Calculated properties

We ran SevenNet-l3i5 (machine-learned potential) on hexagonal FeCo (space group P-6m2, #187) and found that its volume per atom is 11.0 Å³ per atom. In experiments on FeCo (Pm-3m), the volume is 11.66 Å³/atom (diffraction).
When rhombohedral TiCs2Cl3Br3 (space group R3m, #160) is calculated with HSE06, the calculated lowest direct band-gap energy E_dir is 2.924 eV.
We ran PBEsol on BaAl2SnO6 (space group P4/mmm) (at 4 GPa) and found that its unit-cell edge length a is 3.771 angstrom, its unit-cell edge length c is 7.335 angstrom, its mass density is 6.463 g/cm3, its average nearest-neighbor distance ⟨dNN⟩ is 1.996 angstrom, its shortest center-to-vertex distance in the Sn coordination polyhedron is 2.479 angstrom and its longest Sn–neighbour distance in the first coordination sphere is 2.667 angstrom.
We ran MACE-MPA-0 (machine-learned potential) on trigonal ordered HgSe0.5Te0.5 (space group P3m1, #156) and found that its volume per atom is 34.1 Å³ per atom.
When trigonal Sn2CGe (space group P3m1, #156) is calculated with PET-OMat-S (machine-learned potential) (remark: without LO-TO splitting), the highest phonon wavenumber at q = 0 (without LO–TO splitting) is 603 1/cm.
We ran SevenNet-0 (machine-learned potential) on rhombohedral NiCoRu2Ge4 (space group R-3m, #166) (remark: doubtful: it relaxed to a cell whose proportions differ from the given one's by over 8%) and found that its E_f is -0.15 eV/atom.
When cubic tungsten trioxide (WO3) (space group Im-3, #204) is calculated with WC, the volume per atom is 13.9 Å³ per atom. In experiments on WO3 (P21/c), the volume is 13.22 Å³/atom (diffraction).
We ran PBE+D3 on B2 HgLa and found that its compression modulus is 57 GPa.